Simulation summary

GGA-PBEsol gives SnAl₂C (R3̄m, No. 166) a lowest Γ-point phonon frequency excluding acoustic modes (imaginary reported as negative) of 28.17 cm⁻¹.
HSE06+D3 predicts that C₁₀H₈N₂S₂ (P2₁/c, No. 14) (remark: doubtful) has an electron effective mass m* of 1.79 m_e.
GGA-PBEsol predicts that Fe₆In₂SnPb₃ (Imm2, No. 44) (remark: not the ground state) has a magnetic moment per atom of 0.95 μB/atom.
PET-OMat-S (machine-learned potential) gives Ir₇Al₃ (C2/m, No. 12) a volume per atom of 14.2 Å^3/atom.
MS-PBEl predicts that CrV₂S₆ (C2/m, No. 12) (remark: doubtful: it includes the strain energy of another functional's geometry) has a formation energy from the elements of -0.64 eV atom⁻¹.
HSE06 predicts that Ni₂MnFe (Pmm2, No. 25) (remark: doubtful: it includes the strain energy of another functional's geometry) has an energy difference ΔE with respect to the Pmmm ordered configuration of 46.97 meV atom⁻¹.
GGA-PBEsol predicts that BaTa₄O₆ (P4/mmm, No. 123) has a volume per atom of 12.9 Å^3/atom.
r²SCAN+D3(BJ)-ATM predicts that AuBiS (P1, No. 1) (remark: doubtful: the gap is so narrow that the bands may be crossed or inverted) has a computed electronic band gap of 0.06 eV.
PET-OMat-S (machine-learned potential) predicts that Cu2ZnSiS4 (Pc) has a volume per atom of 18.4 Å^3/atom. As measured, Cu2ZnSiS4 (Pmn21) has a volume of 18.26 Å³/atom (296 K, diffraction).
HSE06 predicts that ordered Mg₀.₅Cd₀.₅S (P3m1, No. 156) has an electron effective mass m* of 0.22 m_e.
r²SCAN predicts that IrPb₂ (C2/m, No. 12) has a mass per unit volume of 14.32 g/cm³, an average nearest-neighbor distance ⟨dNN⟩ of 2.818 Å, a lattice constant a of 10.13 Å, a cell length b of 4.018 Å, a c lattice constant of 8.100 Å and a lattice angle β of the conventional cell of 121.4 degrees.
PET-OMat-S (machine-learned potential) predicts that MnFe3 (R-3m) (+2.4% uniaxial strain along [0001]) has an E(ε) − E(0) of 4.872 meV atom⁻¹ and a σ_uniaxial (tensile > 0) of 5.511 GPa.
vdW-DF-cx predicts that HfTi4S10 (P-3m1) (+3% biaxial strain in the (0001) plane) (remark: doubtful: the gap is so narrow that the bands may be crossed or inverted) has a computed electronic band gap of 0.12 eV.
r²SCAN gives Pt₂AgAuGa₄ (Pm, No. 6) (+2% isotropic strain within the (010) plane) a lattice constant a of 5.977 Å, a cell length b of 3.406 Å, a c lattice constant of 6.632 Å, a mass per unit volume of 11.98 g/cm³, an average nearest-neighbor distance ⟨dNN⟩ of 2.543 Å and a min. Pt–1NN distance of 2.487 Å.
r²SCAN+rVV10 predicts that C₁₄H₂₄N₂NiO₁₅P₄ (C2/c, No. 15) has a lowest Γ-point phonon frequency excluding acoustic modes (imaginary reported as negative) of 46.98 cm⁻¹.
LDA gives NaPb₃Ta₂O₉ (P3̄m1, No. 164) (remark: doubtful: it includes the strain energy of another functional's geometry) a formation energy from the elements of -2.25 eV atom⁻¹.
r²SCAN+rVV10 gives Pb3STeSe (C2/m) a volume per atom of 29.6 Å^3/atom.
HSE06 predicts that La₄CoBiSb (Amm2, No. 38) ([100] axis strained uniaxially by +1.5%) has a computed electronic band gap of 0.00 eV.
GGA-PBEsol gives Ruddlesden-Popper distrontium titanate a low-frequency dielectric constant of 59.4. Experimentally, it has a static permittivity of 37.4 (Ruddlesden-Popper n=1, ceramic, 300 K, dielectric measurement).
PBEsol+DMFT predicts that Ru₂PO₅ (I4₁/amd, No. 141) has a computed electronic band gap of 0.00 eV.
GGA-PBEsol gives Na3SbTe4 (I-43m) a bulk elastic modulus of 19 GPa.
r²SCAN+SOC predicts that Ti₅Mo₄Al (P4/mmm, No. 123) has a N(E) within ~0.2 eV of EF of 1.296 states/eV per atom.
GGA-PBEsol gives Ge3SnSe2Te2 (P4mm) (+1.6% uniaxial strain along [110]) a volume per atom of 25.6 Å^3/atom.
HSE06 gives SrCoAlO6 (P-31c) a largest local spin magnetic moment μ_spin of 0.982 Bohr magnetons.